K2TaNbO6 (R3m); PBE; volume 13.2 Å^3/atom
Ga₂Al₂AsSb₃ (R3m), -1.5% (0001) biaxial strain, out-of-plane dimension fixed; PBEsol; computed band gap 0.00 eV
PtAl5 (P4/mmm); LDA; electronic density of states near the Fermi level (within about 0.2 eV) 0.381 states/eV per atom
BaCaZr₂O₆ (P4/mmm); LAK (remark: doubtful); hole effective mass m_h* harmonically averaged over directions 1.349 m₀
WSb (P6̄m2), under an applied pressure of 10 GPa; PBE; computed band gap 0.00 eV
Mg₃Zn₃S₅Se (P3m1); r2SCAN; heat of formation -1.29 eV/atom
HfCrN₂ (P6̄m2); PBE; average v_F 1.529 10⁵ m/s
Fe₂CoPt (Pmm2), (001)-plane biaxial strain: +0.8%; MACE-MPA-0 (machine-learned potential); E(ε) − E(0) 0.411 meV/atom; mean in-plane stress (negative in compression) 0.628 GPa
mercury selenide (Cmcm); rev-vdW-DF2; volume 25.1 Å^3/atom [observed: HgSe (F-43m): volume = 27.98 Å³/atom (diffraction)]
CoRh₄Al₅ (P4/m); r2SCAN; volume 13.0 Å^3/atom
PtNi₃Si₄ (R3), (0001)-plane biaxial strain: -1.5%; PBE; length of lattice vector a 6.462 Å; length of lattice vector c 8.155 Å; volumetric mass density 8.168 g/cm^3; mean nearest-neighbour (NN) spacing 2.383 Å; shortest bond length from Pt to its first coordination sphere 2.478 Å; distance from Pt to its farthest first-shell neighbor 2.852 Å
lead selenide (Cmcm); r2SCAN (remark: doubtful); hole effective mass m_h* harmonically averaged over directions 0.193 m₀ [observed: PbSe (Fm-3m): hole mass = 0.34 m_e (weighted average)]